First-principles data

We ran r2SCAN+rVV10 on monoclinic lead diselenite (space group P2_1/c) and found that its mean atomic volume is 15 Å³ per atom. When PbSe2O5 (P21/c) is measured, the volume is 15.58 Å³/atom (295 K, diffraction).